Simulation summary

Ta2O5 (space group Pmmn), (010) surface, 6.6 Å film by PBEsol → calculated direct gap Eg,dir 2.594 eV [lab value: bulk Ta2O5 (Amm2): band gap = 4.0 eV (powder, diffuse reflectance)]